First-principles data

Q: What does PBEsol give for the Fe-Mn-Zn compound FeMn3Zn4 (space group P4/mmm, no. 123) (+2% biaxial strain in the (001) plane)?
A: The V/N is 12.7 Å³/atom.

Task: estimate the r²SCAN+D3(BJ) result for K2Hg3Ge2Se8 (space group C2, no. 5).
Answer: theoretical bandgap 1.30 eV

Task: estimate the PBE result for V6PtSi (vanadium platinum silicide) (space group Pm-3, no. 200).
Answer: ΔEf -0.44 eV per atom

Q: What does PBEsol give for ordered Sn0.5Ge0.125Si0.375 (space group Pmm2, no. 25) (-2.4% biaxial strain in the (010) plane)?
A: The V/N is 26.4 Å³/atom.

Task: estimate the PBEsol result for CO2 (space group P42/mnm).
Answer: lowest optical phonon frequency at Γ (imaginary shown as negative) -627.8 cm-1

Task: estimate the PBEsol result for the Fe-Mn compound Fe2Mn (space group I4/mmm, no. 139) (-3% uniaxial strain along [110]) (remark: doubtful).
Answer: unit-cell parameter a 2.414 Å, cell length c 10.69 Å, density 8.890 g/cm³, avg. NN distance rNN 2.412 Å, shortest Fe–neighbor distance in the first coordination shell 2.412 Å and largest Fe–ligand distance in the first coordination shell 2.551 Å

Task: estimate the PBE result for Ti4NbN5 (titanium niobium nitride) (space group C2/m, no. 12) (+2% uniaxial strain along [100], other dimensions held).
Answer: avg. NN distance rNN 2.125 Å, shortest Nb–neighbor distance in the first coordination shell 2.187 Å and largest Nb–ligand distance in the first coordination shell 2.208 Å

Task: estimate the PBEsol result for SiGe (space group P63/mmc).
Answer: V/N 17.7 Å³/atom

Task: estimate the PBE result for Ba2SrSn3O9 (barium strontium tin oxide) (space group P-3m1, no. 164) (remark: doubtful).
Answer: direction-averaged hole mass mh (harmonic mean) 0.996 m0

Q: What does HSEsol give for ZrSn3O8 (zirconium tin oxide) (space group P2, no. 3)?
A: The theoretical bandgap is 3.69 eV.

Task: estimate the PBE result for ordered Hf0.4Ti0.6N (space group R-3m, no. 166) (+1% uniaxial strain along [11-20], other dimensions held).
Answer: D(E) averaged from about 0.2 eV below to about 0.2 eV above EF 0.399 states/eV per atom, E(ε) − E(0) 1.452 meV/atom and uniaxial normal stress (compression negative) 4.619 GPa

Task: estimate the r²SCAN+rVV10 result for 1T-NbSe2 (-0.5% biaxial strain in the (0001) plane).
Answer: lowest optical phonon frequency at Γ (imaginary shown as negative) 152.0 cm-1

Task: estimate the PET-OMat-S (machine-learned potential) result for TiMo2N3 (titanium molybdenum nitride) (space group P-6m2, no. 187).
Answer: lowest optical phonon frequency at Γ (imaginary shown as negative) 90.77 cm-1

Task: estimate the vdW-DF-cx result for In3B5N8 (space group Pmm2, no. 25) (remark: doubtful: it includes the strain energy of another functional's geometry).
Answer: ΔEf -0.32 eV per atom

Q: What does rVV10 give for Hf2Si4C5 (space group R-3m) (on the lattice of Ti2Si4C5)?
A: The avg. NN distance rNN is 1.960 Å and the ⟨d⟩ from the Hf site to its 3 NNs is 2.192 Å.

Q: What does PBEsol give for a 2D sheet of CrPSe4 (+2.4% biaxial strain in its plane)?
A: The largest single-site spin moment (m_max) is 2.696 Bohr magnetons, the E(ε) − E(0) is 7.870 meV/atom and the average in-plane stress σ2D (+ tensile, − compressive) is 1.439 N/m.

Task: estimate the PBEsol result for YSc2AlN4 (space group I4/mmm) (remark: without LO-TO splitting).
Answer: maximum zone-center phonon frequency (no LO-TO splitting) 538 cm-1

Task: estimate the PBE result for a sheet of ZrSnS4 (+0.5% biaxial strain in its plane).
Answer: VBM depth below vacuum 6.63 eV

Q: What does PBE give for Cs2HgTe2 (space group Pbam) (on the lattice of Cs2HgSe2)?
A: The theoretical Eg^dir is 1.873 eV.

Task: estimate the MACE-MPA-0 (machine-learned potential) result for Hf4Nb2CN5 (space group P-3m1, no. 164).
Answer: V/N 11.5 Å³/atom

Q: What does r2SCAN give for hexagonal close-packed Pd?
A: The average Fermi velocity is 2.584 10⁵ m/s.

Q: What does r2SCAN give for Na2LaYO4 (sodium lanthanum yttrium oxide) (space group C2/m, no. 12) (-2% uniaxial strain along [100]) (remark: doubtful)?
A: The electron effective mass m* is 1.10 m0.

Q: What does PBEsol give for Mg2YCSb (space group P4/mmm) (remark: without LO-TO splitting)?
A: The maximum zone-center phonon frequency (no LO-TO splitting) is 517 cm-1.

As measured, Co (P63/mmc) has a volume of 11.07 Å³/atom (diffraction).
Q: What does PBE give for hcp Co?
A: The V/N is 10.9 Å³/atom.

Task: estimate the PBE result for Nb2Zr2TiN5 (niobium zirconium titanium nitride) (space group R-3m, no. 166) (on the lattice of Hf2Zr2TiN5) (remark: doubtful: the k-mesh, or the interpolation on it, may be too coarse).
Answer: D(E) averaged from about 0.2 eV below to about 0.2 eV above EF 0.387 states/eV per atom

Q: What does GLLB-SC give for quartz (SiO2) (space group P3_221, no. 154) (remark: doubtful)?
A: The direction-averaged hole mass mh (harmonic mean) is 3.678 m0.

Q: What does r2SCAN give for HfZrTi2O8 (space group C222) (+3% uniaxial strain along [010])?
A: The E(ε) − E(0) is 4.597 meV/atom and the uniaxial normal stress (compression negative) is 3.988 GPa.

Task: estimate the LAK result for Na3PS2Se2 (space group Cc, no. 9) (P1 order) (remark: doubtful: it includes the strain energy of another functional's geometry).
Answer: ΔEf -1.00 eV per atom

Q: What does Stillinger-Weber (force field) give for Cd2ZnS2Se (space group P3m1, no. 156) (+2.25% biaxial strain in the (0001) plane)?
A: The E(ε) − E(0) is 10.53 meV/atom and the mean in-plane stress (negative in compression) is 3.044 GPa.

Q: What does r2SCAN give for CoPd3Ni2Si3 (cobalt palladium nickel silicide) (space group I-4m2, no. 119)?
A: The density is 7.527 g/cm³, the avg. NN distance rNN is 2.394 Å, the unit-cell parameter a is 3.926 Å, the cell length c is 16.60 Å and the ⟨d⟩ from the Pd site to its 4 NNs is 2.401 Å.

Q: What does PET-OMAD-S (machine-learned potential) give for ordered Hf0.5Zr0.5VSiGe (space group Pmm2, no. 25) (-0.75% uniaxial strain along [001])?
A: The V/N is 15.9 Å³/atom.

Q: What does PBE give for Zn5S2SeTe2 (space group I-4m2)?
A: The stiffness matrix element C33 is 74.65 GPa, the stiffness matrix element C44 is 33.51 GPa, the Poisson's ratio (Voigt–Reuss–Hill average) is 0.295, the vL (polycrystal) is 4.261 km/s, the transverse acoustic velocity vT in polycrystalline form is 2.298 km/s and the Debye temperature from elastic constants is 263.4 K.